Simulation summary

AcLaS₄(010) surface [Cm, #8], 10.3 Å film; DFT (PBEsol); calculated band gap: 1.9 eV
PdAuSn(110) surface [I4mm, #107], 12.5 Å film; r2SCAN+SOC; calculated band gap: 0.0 eV
Cs₂SrSn₂S₄ [C2/m, #12]; hybrid DFT (HSE06); calculated band gap: 1.4 eV
Au₆GeBi₂(0001) surface [P-3m1, #164], 17.4 Å film; DFT-LDA; calculated band gap: 0.0 eV
RbMgAs [P4/nmm, #129]; hybrid DFT (HSE06); calculated band gap: 1.8 eV
PtPdSeS₃ [Cm, #8]; TPSS; calculated band gap: 0.4 eV
BaTiF₆ [R-3m, #166]; hybrid DFT (HSE06); calculated band gap: 6.8 eV
BaIr₈P₄(110) surface [I4/m, #87], 7.3 Å film; DFT (r2SCAN); calculated band gap: 0.0 eV
Ca₅AuZn₄(110) surface [P4/mmm, #123], 7.6 Å film; hybrid DFT (HSE06); calculated band gap: 0.0 eV
GaS [C2/m]; HSE06+D3(BJ); calculated band gap: 2.4 eV [expt.: GaS (β): band gap = 2.5 eV (indirect)]
Mn₆SiGeC₂ [I-42m, #121]; hybrid DFT (HSE06) (remark: doubtful); calculated band gap: 0.0 eV
Sc6NiGa5 [Cmmm], (010) surface, 6.9 Å film; DFT-LDA; calculated band gap: 0.0 eV
Cu₂ZnGeS₂Te₂ [P1, #1]; hybrid DFT (HSE06); calculated band gap: 1.1 eV
Ca₂CdAs₂ [Cmc2₁, #36]; DFT-LDA; calculated band gap: 0.8 eV [expt.: band gap = 1.0 eV (UV/vis absorption)]
Sc₄Co₂Au, (0001)-oriented film, about 14 Å thick (on the ordered crystal's own axes), with Zr for the outermost Sc; DFT (PBEsol); calculated band gap: 0.0 eV
K2TlBr3 [Immm], (010) surface, 9.8 Å film; TASK; calculated band gap: 5.5 eV